First-principles data

* Hg$_5$S$_4$Se (No. 119): SCAN (remark: doubtful: it includes the strain energy of another functional's geometry) ΔE$_f$ -0.17 eV per atom
* SnSiO4 (I41md): PBEsol direction-averaged hole mass m$_h$ (harmonic mean) 1.350 m₀, G$_H$ 87.28 GPa, aggregate Young's modulus Y (VRH) 230.7 GPa, elastic stiffness constant C$_{11}$ 409.6 GPa, elastic stiffness constant C$_{12}$ 10.01 GPa
* Zn3InGaO6 (R3m), +1.2% biaxial strain in the (0001) plane: LDA conduction-band effective mass 0.19 m₀; vs experiment: unstrained Zn3InGaO6 (R-3m): electron mass 0.2 m_e (Seebeck coefficient against carrier density)
* NbW$_3$Mo$_2$ (No. 38), +2.25% strain applied along the [010] axis: r2SCAN length of lattice vector a 3.171 Å, b-axis lattice constant 4.618 Å, lattice parameter c 13.37 Å, mass per unit volume 14.19 g cm⁻³, average nearest-neighbour interatomic distance 2.717 Å, shortest Mo nearest-neighbour distance 2.697 Å
* ZnCdGa$_4$Se$_8$ (No. 5): PBE (remark: doubtful) direction-averaged hole mass m$_h$ (harmonic mean) 0.646 m₀
* SnGe$_7$S$_2$Se$_6$ (No. 6): rSCAN (remark: doubtful: it includes the strain energy of another functional's geometry) ΔE$_f$ -0.23 eV per atom
* TiVO$_4$ (No. 44): PET-OMat-S (machine-learned potential) E − E(I$\bar{4}$m2) -2.44 meV/atom
* Cd2AsCl (R3m), +2.4% biaxial strain in the (0001) plane, other dimensions held: WC (remark: without LO-TO splitting) highest-frequency Γ mode without LO–TO splitting 208 cm^-1
* Mg$_4$SnGeSi$_2$N$_8$ (No. 1): HSE06@PBE theoretical direct gap E$_g$,dir 4.197 eV
* AgTlS$_2$ (No. 119): PBEsol ΔE$_f$ 0.08 eV per atom
* Zr$_2$VS$_4$Se$_2$, free-standing 2D crystal: LDA WF 5.94 eV
* InGa2Al5N8 (P-42m): PBE theoretical direct gap E$_g$,dir 2.371 eV
* MgCuO2 (P-6m2, No. 187): WC DOS near E$_F$ (about ±0.2 eV) 0.436 states/eV per atom, avg. Fermi velocity v$_F$ 2.992 10⁵ m/s, DOS spin polarization near E$_F$ 7.08 %
* GeSi$_6$ (No. 160), shear strain of +3% between the [11$\bar{2}$0] and [1$\bar{1}$00] directions: SevenNet-0 (machine-learned potential) strain energy per atom 2.660 meV/atom, shear stress 1.354 GPa
* HgZn$_3$S$_4$ (No. 156), (0001) biaxial strain, ε = -1.5%: HSE06@PBE theoretical direct gap E$_g$,dir 1.692 eV
* MoReS$_4$, free-standing 2D crystal, biaxial strain ε$_∥$ = +1.6%: PBE WF 4.39 eV